Calculations on NaCaGa3P4 (Pmm2) with DFT-r2SCAN yield a shear modulus of 47 GPa and a Young's modulus of 115 GPa.
Calculations on Cu₂MoO₄ (C2/c) with r2SCAN+U yield a shear modulus of 28 GPa and a Young's modulus of 74 GPa.
Calculations on Cs2MnO2 (Ibam) with r2SCAN+U yield a shear modulus of 7 GPa and a Young's modulus of 19 GPa.
Calculations on Co₅Pt₄ (Fm3̄m) with DFT-r2SCAN yield a shear modulus of 83 GPa and a Young's modulus of 221 GPa.
Calculations on MgVN₂ (P2/c) with DFT-r2SCAN yield a shear modulus of 151.1 GPa and a Young's modulus of 360 GPa.
With DFT-r2SCAN, we obtain for NaZnSnAs (P2₁2₁2₁) a shear modulus of 29 GPa and a Young's modulus of 71 GPa.
Calculations on Ag3Au3Ge10P12 (R3m) with DFT-r2SCAN yield a shear modulus of 42 GPa and a Young's modulus of 107 GPa.
Calculations on NaCa₃Gd₄Ti₃Ta₄NbO₂₈ (P1) with DFT-r2SCAN yield a shear modulus of 101 GPa and a Young's modulus of 253 GPa.
Calculations on Mg₂CdTe₃ (P3m1) with r2SCAN+rVV10 yield a shear modulus of 13 GPa and a Young's modulus of 36 GPa.
Calculations on C49 HfSi2 (Cmcm) with DFT-r2SCAN yield a shear modulus of 102 GPa and a Young's modulus of 245 GPa.
With DFT-r2SCAN, we obtain for BaCdPF (P4/nmm) a shear modulus of 29 GPa and a Young's modulus of 74 GPa.
With DFT-r2SCAN, we obtain for SrHfS₃ (R3̄) a shear modulus of 23 GPa and a Young's modulus of 61 GPa.
With DFT-r2SCAN, we obtain for PrZn₂ (Imma) a shear modulus of 24 GPa and a Young's modulus of 63 GPa.
With DFT-r2SCAN, we obtain for Ni₄Be₂GeSi (P4/mmm) a shear modulus of 56 GPa and a Young's modulus of 155 GPa.
With DFT-r2SCAN, we obtain for HfGeBr₄Cl₂ (P1) a shear modulus of 5 GPa and a Young's modulus of 12 GPa.
With DFT-r2SCAN, we obtain for ZnGa₂O₄ (P4₁22) a shear modulus of 88 GPa and a Young's modulus of 232 GPa. Measurements on ZnGa2O4 (Fd-3m) find a Young's modulus of 227 GPa (polycrystal).